Simulation summary

When BaSrHfZrO6 (Pmmm) is calculated with SevenNet-0 (machine-learned potential), the mean atomic volume is 14.8 Å3/atom.
We ran r²SCAN on Sb at the S position (Sb_S) (site 1 of 2) in Pt3S2Se4 (P3m1) (sublattice concentration 1/8) and found that its DOS within ~0.4 eV of E_F is 0.172 states/eV per atom.
When the (110) surface of RuCo3Ni2 (Pmmm) (4.1 Å film) is calculated with PET-OMat-S (machine-learned potential), the γ_surf is 2.02 J m-2.
When Mg2ZnCuO4 (Pm) is calculated with r²SCAN, the calculated band-gap energy is 0.00 eV.
When PbSn3O8 (Cmmm) is calculated with HSE06@PBE, the calculated minimum direct energy gap is 1.841 eV.
We ran LDA on bismuth oxyselenide (101) (I4/mmm) (7.5-Å-thick slab) (remark: doubtful: it includes the strain energy of another functional's geometry) and found that its γ_surf is 0.58 J m-2.
We ran BLYP on a nanosheet of HfVS4 and found that its DOS within ~0.4 eV of E_F is 0.445 states/eV per atom, its spin polarization near E_F is 82.32 % and its highest spin magnetic moment among all atomic sites is 1.027 Bohr magnetons.
We ran r²SCAN on Nb6AlGa (Pm-3) and found that its DOS within ~0.4 eV of E_F is 1.190 states/eV per atom and its ΔH_mix relative to Nb3Al (Pm-3n) and Nb3Ga (Pm-3n) is -4.077 meV atom⁻¹.
We ran LDA on HfZrCl8 (P2) (remark: doubtful: it includes the strain energy of another functional's geometry) and found that its formation energy from the elements is -2.00 eV per atom.
We ran r²SCAN on Mo3WSi8 (Immm) and found that its DOS within ~0.4 eV of E_F is 0.098 states/eV per atom.
We ran GGA-PBE on the (100) surface of stannite Cu2CdGeSe4 (I-42m) (14.3 Å film) and found that its ionization potential (IP) is 5.43 eV.
We ran PBE+D3(BJ) on Sn2STe2Se (P2/m) and found that its mean interatomic distance between selenium and its 3 nearest neighbouring atoms is 2.761 Å and its mean interatomic distance between tellurium and its 3 nearest neighbouring atoms is 2.927 Å.
We ran LDA on rhombohedral germanium(II) selenide (R3m) and found that its calculated minimum direct energy gap is 0.446 eV. As measured, GeSe (orthorhombic layered, Pnma) has a smallest direct gap of 1.21 eV (300 K, photoreflectance).
We ran GGA-PBE on K2ZrWO6 (P4/mmm) (remark: doubtful) and found that its DOS within ~0.4 eV of E_F is 0.086 states/eV per atom.
We ran r²SCAN on a film with its surfaces parallel to the (11-20) planes of nickel monoarsenide (~7 Å thick) and found that its DOS within ~0.2 eV of E_F is 0.570 states/eV per atom.
We ran r²SCAN on NbTiS4 (Pmn21) and found that its DOS within ~0.4 eV of E_F is 0.434 states/eV per atom.
When In2Ga4Se3S3 (Cm) is calculated with HSE06@PBE, the calculated minimum direct energy gap is 1.729 eV.
We ran r²SCAN on a neutral vacancy on the Si sublattice (V_Si) in SnSiGe2 (P-4m2) (supercell size: 32 atoms) and found that its average nearest-neighbor outward relaxation at the defect site is -0.278 Å and its maximum host-atom displacement is 0.334 Å.
We ran PBE+D3(BJ) on a nanosheet of W2MoS6 (Cm) (2-layer) (remark: doubtful) and found that its electron affinity is 3.93 eV.
We ran SevenNet-0 (machine-learned potential) on WMoN2 (P3m1) and found that its elastic modulus C44 is 4.37 GPa.
We ran GGA-PBE on the (11-20) surface of Cs2O (R-3m) (6.4 Å film) and found that its mean nearest-neighbor separation is 2.663 Å, its film thickness t from the outermost nuclear positions is 4.490 Å and its closest atom–atom distance is 2.572 Å.
We ran GGA-PBEsol on In2AlSb2As (P3m1) and found that its mean atomic volume is 30.6 Å3/atom.
When CdIn (010) (Cmmm) (4.7-Å-thick slab) is calculated with revPBE, the vacuum work function is 3.79 eV.
We ran GGA-PBEsol on a neutral vacancy on the In sublattice (V_In) (next to 1 P and 3 Sb) in In2AlPSb2 (P3m1) (supercell size: 24 atoms) and found that its DOS within ~0.4 eV of E_F is 0.304 states/eV per atom.
We ran GGA-PBEsol on Ti3AgS3 (P63/mmc) and found that its calculated band-gap energy is 0.00 eV.
We ran GGA-PBEsol on a neutral Cu interstitial (Cu_i) in tetragonal tungstia (P4/ncc) (supercell size: 32 atoms) and found that its calculated widest DOS gap near the Fermi level E_F is 0.263 eV and its calculated ε(lowest unoccupied) − ε(highest occupied) is 0.000 eV. When undoped WO3 (P21/c) is measured, the band gap is 2.7 eV.
When the (110) surface of Nb (Im-3m) (9.3 Å film) is calculated with MACE-MPA-0 (machine-learned potential), the γ_surf is 2.04 J m-2. When Nb (Im-3m) is measured, the mean surface energy is 2.1 J/m² (high temperature, near melting point).
When Hf substituting for Nb (site 2 of 2) in TaNb3N4 (P-6m2) (1 in 12) is calculated with SCAN (remark: doubtful), the DOS within ~0.4 eV of E_F is 0.162 states/eV per atom.
When ScPb2NbO6 (Amm2) is calculated with GGA-PBE, the lattice parameter a is 8.107 Å, the unit-cell edge length b is 5.888 Å and the c is 6.024 Å.
We ran GGA-PBEsol on the (11-20) surface of NiFe (R-3m) (6.2 Å film) and found that its γ_surf is 2.65 J m-2.
When Zn substituting for Cd (4-fold site) in CdSc2O4 (R3m) (1 in 4) is calculated with GGA-PBEsol, the lattice parameter a is 6.291 Å, the c is 15.73 Å, the average distance from the dopant site to its 4 nearest neighbors is 2.015 Å and the relative change in volume per atom is -2.655 %.
We ran GGA-PBE on a neutral B interstitial (B_i) in WVN2 (P63/mmc) (supercell size: 32 atoms) and found that its maximum host-atom displacement is 0.119 Å.